Calculated properties

formula & symmetry & case & functional & computed band gap E$_g$ [eV] & measured \\
\hline
Ga3AlO6 & Cm & -1% uniaxial strain along [010] & HSE06@PBE & 4.6 & Al0.5Ga1.5O3 (alloy, monoclinic beta, C2/m): band gap = 5.15 eV (film, XPS energy loss onset) \\
SnZnSeTe & R3m, rhombohedral & - & HSE06@PBE & 0.7 & - \\
MoCu & P-6m2, hexagonal & at the lattice parameters of MoIr & DFT-PBE & 0.0 & - \\
Re & Fm-3m, cubic & - & rSCAN & 0.0 & Re (phase not stated): band gap = 0 eV (a metal, no gap) \\